NaLiFe(PO4)F (Pnma): theory against experiment

Volume. Experiment gives 11.11 Å³/atom (300 K, diffraction). Calculations give 11.04 Å³/atom with r²SCAN+U.